| formula | symmetry | case | measured | method | remark | computed VBM–CBM gap [eV] |
|---|---|---|---|---|---|---|
| monoclinic Ge2Si2C(010) slab | Cm | slab thickness = 3.6 Å | - | HSE06 | - | 1.21 |
| YbFe4Ge2 | P42/mnm | (100) surface, 10.6 Å film | - | HSE06 | - | 0.00 |
| orthorhombic yttrium molybdenum oxide YMoO3(001) slab | Pnma | slab thickness = 10.4 Å | - | HSE06 | not the ground state | 1.25 |
| orthorhombic lithium strontium arsenide LiSrAs(010) slab | Pnma | slab thickness = 6.7 Å | - | PBEsol | - | 1.04 |
| tetragonal V-Ir-In compound VIr3In2 | P4/mmm | - | - | rMS-RPBEl | - | 0.00 |
| orthorhombic Ba-Au-Ag compound Ba3Au3Ag2(110) slab | Cmcm | slab thickness = 8.8 Å | - | SG4 | - | 0.00 |
| monoclinic nickel sulfide NiS2 | P2_1/c | - | NiS2 (cubic pyrite, Pa-3): band gap 0.5 eV (optical spectroscopy) | HISS | - | 2.10 |
| Ti2GaC MAX phase | P63/mmc | (11-20) surface, 7.6 Å film | - | PBEsol | - | 0.00 |
| rhombohedral Ta-Nb-Co compound TaNb2Co9 | R-3m | - | - | HSE06 | - | 0.00 |
| orthorhombic Y-Co compound Y3Co(100) slab | Pnma | slab thickness = 10.3 Å | bulk Y3Co (Pnma): band gap 0 eV (a metal, no gap) | PBEsol | - | 0.00 |
| Sc2PdAg | P4/mmm | (110) surface, 14.1 Å film | - | r2SCAN | - | 0.00 |
| tetragonal lanthanum iron iridium silicide LaFeIrSi2(100) slab | I-4m2 | slab thickness = 12.2 Å | - | HSE06 | - | 0.00 |